First-principles data

MgZn2O3 in I-4m2, tetragonal, -2.4% biaxial strain in the (001) plane
functional: revPBE
calculated lowest direct band-gap energy E_dir: 1.393 eV
experiment: MgZn2O3 (alloy, P63mc): band gap 3.99 eV (film, optical transmission)

Ti4GeSi7 in C2, monoclinic, +3% uniaxial strain along [001], other dimensions held
functional: PET-OMat-S (machine-learned potential)
energy relative to the unstrained structure: 10.68 meV per atom
uniaxial stress (+ tensile, − compressive): 7.583 GPa

TiPtSe2Te2 in P-3m1, trigonal
functional: rev-vdW-DF2
a-axis length: 3.823 Å
c: 11.37 Å
ρ: 7.570 g/cm^3
avg. NN distance rNN: 2.650 Å
shortest Te–X distance (X in the first shell): 2.670 Å
distance from Te to its farthest first-shell neighbor: 2.670 Å

GeSi3 in R3m, at 1.5 GPa
functional: Tersoff (force field)
cell volume per atom: 20.3 Å^3/atom

PbMgSeTe in P3m1, trigonal, at 4.5 GPa
functional: WC
hole effective mass (harmonic mean over directions): 0.388 m₀

9R-zinc sulfide
functional: PBEsol
Voigt–Reuss–Hill shear modulus: 34.25 GPa
modulus of elasticity (Hill average): 89.73 GPa
C11: 127.4 GPa
C12: 59.79 GPa
C13: 46.49 GPa
experiment: ZnS (F-43m): Young's modulus 87.6 GPa; ZnS (cubic, F-43m): shear modulus 33 GPa (polycrystal, 293 K, isotropic average from single-crystal data)

LaY2LuO6 in Cm, monoclinic, +1.5% biaxial strain in the (100) plane
functional: PBE
energy relative to the unstrained structure: 4.846 meV per atom
avg. in-plane stress (+ = tension): 3.629 GPa

MnTiO2Br2, two-dimensional (2D) nanosheet
functional: HSEsol
magnetic moment per atom: 0.83 μB/atom

Mo3ScN in Pm-3m, at 1.5 GPa
functional: SCAN
density of electronic states g(E) within roughly 0.2 eV on either side of the Fermi level: 0.854 states/eV per atom

SrBaHf2O6 in P4/mmm, tetragonal
functional: WC
cell volume per atom: 14.1 Å^3/atom

TiSn2N4 in I-42d, tetragonal
functional: PBE
hole effective mass (harmonic mean over directions): 1.530 m₀

CaF2 in Fm-3m
functional: PET-OMat-S+D3(BJ) (machine-learned potential)
cell volume per atom: 13.7 Å^3/atom
experiment: volume 13.50 Å³/atom (100 K, diffraction)

MgCd2ZnSe4 in Cm, monoclinic
functional: MACE-MPA-0+D3(BJ) (machine-learned potential)
E_form: -0.76 eV/atom

TiTaNbCo9 in P4mm
functional: PBE
cell volume per atom: 11.8 Å^3/atom

Pb2HfTiO6 in P4mm, tetragonal
functional: MACE-MPA-0 (machine-learned potential)
cell volume per atom: 14.0 Å^3/atom

V2Se3Te, sheet, +1.2% biaxial strain in its plane
functional: r2SCAN
remark: doubtful
IP: 5.34 eV

Gd2Pt7SiP3 in I-4m2, tetragonal
functional: PBE+U
calculated E_CBM − E_VBM over the mesh k-points only (may exceed the true Eg, taken as 0 if below 0.1 eV): 0.00 eV

Hf2SSe3 in P3m1, trigonal, +2% biaxial strain in the (0001) plane, other dimensions held
functional: PBE+D3(BJ)
calculated E_gap: 0.58 eV
experiment: unstrained Hf2SSe3 (alloy, P-3m1): band gap 1.35 eV (300 K, optical absorption edge)

HgZnS2 in P3m1, trigonal, -0.5% biaxial strain in the (10-10) plane
functional: PET-OMAD-S+D3(BJ) (machine-learned potential)
cell volume per atom: 21.3 Å^3/atom

MgCoO2 in Cm, monoclinic
functional: r²SCAN+rVV10
maximum atom-resolved spin moment: 2.556 μB

Zr2NbN3 in Immm, orthorhombic, on the lattice of Ti2NbN3
functional: WC
density of electronic states g(E) within roughly 0.2 eV on either side of the Fermi level: 0.313 states/eV per atom

SnBi2S2Te2 in I-4m2, tetragonal
functional: PBE
E_form: -0.14 eV/atom

Cs2PbSnBr6 in Fm-3m, -0.8% uniaxial strain along [001]
functional: LDA
hole effective mass (harmonic mean over directions): 0.050 m₀
energy relative to the unstrained structure: 0.504 meV per atom
uniaxial stress (+ tensile, − compressive): -0.544 GPa

InGaSe2, two-dimensional (2D) nanosheet, +1.5% biaxial strain in its plane
functional: r2SCAN
calculated lowest direct band-gap energy E_dir: 1.696 eV